fluorite-type CoSi<sub>2</sub> (-1% biaxial strain in the (001) plane) was studied in LDA, where its cell volume per atom equals 12.1 Å3/atom. As measured, unstrained CoSi2 (Fm-3m) has a volume of 12.87 Å³/atom (diffraction).
Within WC, SnHfO3 (Pm-3m) (at 3 GPa) is found to have an electron band mass of 0.24 m_0.
Within PBEsol, monoclinic iron nickel oxide FeNiO<sub>2</sub> (C2/m, #12) (-0.75% uniaxial strain along [010]) is found to have a lattice parameter a of 5.358 Å, a b-axis lattice constant of 2.820 Å, a c lattice constant of 5.002 Å, a crystallographic density D<sub>x</sub> of 6.721 g/cm^3, a ⟨d<sub>NN</sub>⟩ of 2.065 Å and a d<sub>min</sub>(Ni–first shell) of 2.083 Å.
WMoS2Te2 (Cm) was studied in LDA, where its calculated lowest direct bandgap equals 1.169 eV.
Within LDA, orthorhombic beryllium cadmium zinc selenide BeCd<sub>2</sub>ZnSe<sub>4</sub> (Pmm2, #25) (remark: doubtful: it includes the strain energy of another functional's geometry) is found to have a ΔH<sub>f</sub> of -0.60 eV per atom.
Within PBEsol, AlYO3 (P3m1) (+2% biaxial strain in the (0001) plane) is found to have a lattice parameter a of 3.382 Å, a c lattice constant of 6.000 Å, a crystallographic density D<sub>x</sub> of 4.578 g/cm^3, a ⟨d<sub>NN</sub>⟩ of 1.980 Å, a d<sub>min</sub>(Al–first shell) of 1.779 Å and a longest Al–neighbour distance in the first coordination sphere of 1.960 Å. In the lab, unstrained AlYO3 (perovskite, Pnma) shows a density of 5.37 g/cm³ (single crystal).
Within r²SCAN, monoclinic vanadium molybdenum copper oxide V<sub>3</sub>MoCu<sub>2</sub>O<sub>8</sub> (C2/m, #12) is found to have a largest on-site spin moment of 1.740 Bohr magnetons.
Nb2S3Se (P3m1) was studied in PBE, where its density of states N(E) averaged over approximately E<sub>F</sub> ± 0.2 eV equals 0.869 states/eV per atom.
Mo2C (P-31m) was studied in MACE-MPA-0 (machine-learned potential), where its cell volume per atom equals 12.4 Å3/atom.
Within SevenNet-l3i5 (machine-learned potential), rhombohedral Ni<sub>4</sub>GeSi<sub>3</sub> (R3, #146) is found to have a polycrystalline shear modulus in the Voigt-Reuss-Hill approximation of 29.25 GPa, a modulus of elasticity (Hill average) of 82.81 GPa, an elastic stiffness coefficient c<sub>11</sub> of 220.1 GPa, an elastic stiffness coefficient c<sub>12</sub> of 139.8 GPa, an elastic stiffness coefficient c<sub>13</sub> of 145.9 GPa and an elastic stiffness coefficient c<sub>33</sub> of 178.6 GPa.
Within PBE+D3(BJ), tetragonal Sb<sub>2</sub>Sr<sub>2</sub>CdFe<sub>2</sub>O<sub>8</sub> (I4/mmm, #139) is found to have a cell volume per atom of 13.9 Å3/atom.
Ba2OsCdC6 (Fm-3m) was studied in PBE, where its density of states N(E) averaged over approximately E<sub>F</sub> ± 0.2 eV equals 0.594 states/eV per atom.
Within PBEsol, Ge3SSeTe (P3m1) is found to have a cell volume per atom of 22.3 Å3/atom.
triclinic Cu<sub>2</sub>ZnSnS<sub>3</sub>Se (P1, #1) was studied in r²SCAN, where its calculated lowest direct bandgap equals 0.398 eV.
monoclinic AlNbO<sub>4</sub> (+1% uniaxial strain along [001], other dimensions held) was studied in CHGNet 0.3.0 (machine-learned potential), where its strain energy equals 1.041 meV per atom and its σ (uniaxial, tension positive) equals 2.655 GPa.
Within LDA, rhombohedral TlSbPF (R3m, #160) (+0.75% uniaxial strain along [1-100]) (remark: doubtful: it relaxed to a cell whose proportions differ from the given one's by over 8%) is found to have a cell volume per atom of 21.5 Å3/atom.
cubic TaMn<sub>2</sub>Al intermetallic (Fm-3m, #225) was studied in PBE, where its net magnetization equals 0.50 μB per atom.
Within r²SCAN, tetragonal tantalum silicide Ta<sub>3</sub>Si (P4<sub>2</sub>/n, #86) (-1.6% uniaxial strain along [001]) is found to have a mean transverse strain ε<sub>trans</sub> of 0.476 %.
trigonal TiSiC<sub>2</sub> (P3m1, #156) (+1% biaxial strain in the (0001) plane) was studied in r²SCAN, where its cell volume per atom equals 11.8 Å3/atom.
orthorhombic MgCd<sub>2</sub>SSe<sub>2</sub> (Imm2, #44) was studied in AM05 (remark: doubtful), where its hole effective mass (harmonic mean over directions) equals 0.327 m_0.
NaMnAs (P4/nmm) (+1.2% biaxial strain in the (110) plane) was studied in PBE (remark: doubtful: the gap is so narrow that the bands may be inverted), where its electron band mass equals 1.81 m_0.
rhombohedral copper gallium oxide CuGaO<sub>2</sub> (R3m, #160) was studied in rev-vdW-DF2, where its lattice parameter a equals 3.270 Å, its c lattice constant equals 15.83 Å, its crystallographic density D<sub>x</sub> equals 5.616 g/cm^3 and its ⟨d<sub>NN</sub>⟩ equals 1.914 Å. In experiments on CuGaO2 (R-3m), the density is 6.034 g/cm³ (X-ray).
orthorhombic vanadium ruthenium oxide VRuO<sub>4</sub> (Cmmm, #65) was studied in PBE, where its density of states N(E) averaged over approximately E<sub>F</sub> ± 0.2 eV equals 0.622 states/eV per atom.
tetragonal bismuth oxide BiO<sub>2</sub> (P4<sub>2</sub>/mnm, #136) was studied in r²SCAN, where its ΔH<sub>f</sub> equals -1.04 eV per atom.
Within PBE, orthorhombic tin oxide SnO<sub>2</sub> (C222<sub>1</sub>, #20) is found to have a cell volume per atom of 23.5 Å3/atom. As measured, SnO2 (P42/mnm) has a volume of 11.92 Å³/atom (diffraction).
Within HSE06@PBE, tetragonal tin cadmium oxide SnCdO<sub>2</sub> (P4mm, #99) (at 4 GPa) is found to have a calculated energy gap of 0.76 eV.
monoclinic hafnium zirconium nitride Hf<sub>3</sub>Zr<sub>2</sub>N<sub>5</sub> (C2/m, #12) was studied in PET-MAD-S 1.6 (machine-learned potential) (remark: without LO-TO splitting), where its highest Γ-point phonon frequency equals 507 cm-1.
orthorhombic ZrNbIr<sub>2</sub> intermetallic (Amm2, #38) was studied in PBEsol, where its cell volume per atom equals 16.9 Å3/atom.
Within PBE, trigonal TaSi<sub>5</sub>C<sub>5</sub>Sn (P3, #143) (-3% uniaxial strain along [11-20]) is found to have a density of states N(E) averaged over approximately E<sub>F</sub> ± 0.4 eV of 0.242 states/eV per atom, a strain energy of 6.754 meV per atom and a σ (uniaxial, tension positive) of -5.722 GPa.
Within HSE06@PBE, cubic yttrium magnesium zinc sulfide Y<sub>4</sub>MgZnS<sub>8</sub> (F-43m, #216) (+1.5% uniaxial strain along [111], other dimensions held) is found to have a calculated energy gap of 2.18 eV.
Within CHGNet 0.3.0 (machine-learned potential), trigonal lanthanum iron aluminum oxide La<sub>3</sub>FeAl<sub>2</sub>O<sub>9</sub> (P-3m1, #164) (remark: without LO-TO splitting) is found to have a highest Γ-point phonon frequency of 736 cm-1.
EuCdZnP2 (P3m1) (-1.5% biaxial strain in the (11-20) plane) was studied in PBEsol, where its largest on-site spin moment equals 6.546 Bohr magnetons, its strain energy equals 4.029 meV per atom and its avg. in-plane stress (+ = tension) equals -2.043 GPa.